Crystal & Space group & System & Functional & Remark & Calculated lowest direct bandgap [eV] & experiment \\
\hline
yttrium orthoniobate & P-4m2, tetragonal & pressure: 3 GPa & HSE06@PBE & - & 4.157 & YNbO4 (C2/c) at ambient pressure: band gap 4.1 eV \\
ordered Sn0.25Si0.5Ge0.25O2 & C2, monoclinic & - & r2SCAN & - & 4.152 & - \\
ScB5N6 & P-62m, hexagonal & - & PBE0 & - & 4.572 & - \\
Cu2InScO4 & P-3m1 & on the lattice of Cu2InAlO4 & PW91 & - & 1.295 & - \\
CaMgFeH6 & F-43m, cubic & +1.5% biaxial strain in (110), no Poisson relaxation & HSEsol & - & 3.878 & - \\
clinoenstatite (magnesium metasilicate) & - & - & PBE+D3(BJ) & - & 4.889 & MgSiO3 (enstatite, Pbca): band gap 8.8 eV (300 K, normal-incidence specular reflectance) \\
B20 RuGe & P213 & at 4 GPa & PBE & doubtful: the gap is so narrow that the bands may be crossed or inverted & 0.263 & RuGe (B20 cubic, P213) at ambient pressure: band gap 0.15 eV (ceramic, electrical resistivity) \\
PbSc2Te4 & R-3m, rhombohedral & - & HSE06 & - & 1.682 & - \\
K2TeOF4 & Cmcm & - & HSE06@PBE & - & 6.635 & - \\
ordered SnPtS3.5Se0.5 & P3m1, trigonal & - & HSE06@PBE & - & 1.859 & - \\
KInS2 & R-3m & - & PBE & - & 2.004 & - \\
YPb2TaO6 & P4/mmm, tetragonal & pressure: 12 GPa & HSE06@PBE & - & 3.161 & - \\